Simulation summary

With r²SCAN, we obtain for a 2D form of HfS₂Se₂Sn (remark: doubtful) an electron work function of 6.27 eV. In the lab, AuMg (Pm-3m) shows a volume of 17.48 Å³/atom (diffraction). With PW91, we obtain for B2 AuMg a volume per atom of 18.1 Å³ per atom. Calculations on H₄Nb₂Zr (I4₁/a) with MACE-MPA-0 (machine-learned potential) yield an incompressibility of 179 GPa. With GGA-PBE, we obtain for GaIn₅P₆ (P-4m2) a hole effective mass (harmonic mean over directions) of 0.112 m_e. Calculations on calcite-type GaBO3 (R-3c) (-1% uniaxial strain along [1-100]) with HSE06@PBE yield a theoretical direct gap E_g,dir of 6.084 eV. With PET-OMAD-S (machine-learned potential), we obtain for BaGe (Cmcm) a formation energy of -0.61 eV per atom. Calculations on CaMoO₈SrW (I-4) (+1% biaxial strain in the (001) plane) with GGA-PBE (remark: doubtful) yield a hole effective mass (harmonic mean over directions) of 2.563 m_e. Calculations on MnI2 (P-3m1) with LDA+U (remark: not the ground state) yield a frequency of the lowest Γ-point optical mode (negative values denote imaginary frequencies) of 68.76 cm⁻¹. With AM05, we obtain for CaFeO₆Si₂ (C2/c) (spins ferromagnetic) a total magnetic moment per atom of 0.40 μB per atom. Calculations on Al₂Ga₂GeO₈ (C2/m) with HSE06@PBE yield a theoretical direct gap E_g,dir of 5.067 eV. With MACE-MPA-0 (machine-learned potential), we obtain for L12 Pt₃Ti (Pm-3m) (-2.4% biaxial strain in the (001) plane) a frequency of the lowest Γ-point optical mode (negative values denote imaginary frequencies) of 111.3 cm⁻¹. With GW (G0W0@PBEsol), we obtain for O₄SiZr (F-43m) (-1.5% biaxial strain in the (110) plane, other dimensions held) a theoretical direct gap E_g,dir of 7.218 eV. With SevenNet-l3i5 (machine-learned potential), we obtain for a sheet of P (remark: without LO-TO splitting) a top zone-centre optical mode of 431 cm⁻¹. Calculations on HfTi2VO8 (Cm) with GGA-PBE (remark: doubtful: the gap is so narrow that the bands may be inverted) yield an electron band mass of 1.59 m_e. With PBE+U, we obtain for Al₂Ba₃O₈Zr (Cm) a theoretical bandgap of 2.78 eV. Calculations on Ge₃O₈Si (C2/m) (+2.25% shear strain between [100] and [010]) with r²SCAN yield a theoretical direct gap E_g,dir of 3.030 eV. With GGA-PBEsol, we obtain for NbZr2TiO8 (I-4) a volume per atom of 10.8 Å³ per atom. Calculations on Au₃Cl₆Li₂ (C2/m) with GGA-PBE yield a formation energy of -0.65 eV per atom. With LDA, we obtain for InBAsSb (R3m) a D(E) averaged from about 0.2 eV below to about 0.2 eV above E_F of 0.364 states/eV per atom and an average v_F of 8.477 10⁵ m/s. With GGA-PBEsol, we obtain for GaIn₃Sb₄ (R3m) a theoretical bandgap of 0.00 eV. Calculations on Zn2SSe (P3m1) (-3% biaxial strain in the (0001) plane) with PBE+D3 yield a hole effective mass (harmonic mean over directions) of 0.322 m_e. With GGA-PBEsol, we obtain for AlMn₂Nb (Fm-3m) a D(E) averaged from about 0.2 eV below to about 0.2 eV above E_F of 0.763 states/eV per atom, an average v_F of 2.341 10⁵ m/s, a spin polarization near E_F of -92.94 % and a largest local spin magnetic moment μ_spin of 1.141 Bohr magnetons. Calculations on Co₂InNi (I4/mmm) (+2.4% biaxial strain in the (001) plane) with rVV10 yield a D(E) averaged from about 0.2 eV below to about 0.2 eV above E_F of 1.341 states/eV per atom, an average v_F of 2.164 10⁵ m/s, a spin polarization near E_F of -73.36 %, a largest local spin magnetic moment μ_spin of 1.351 Bohr magnetons, an E_strained − E_unstrained of 6.205 meV/atom and an avg. in-plane stress (+ = tension) of 3.023 GPa. With rev-vdW-DF2, we obtain for BiF₆K₂Na (P4/mmm) a theoretical bandgap of 3.39 eV.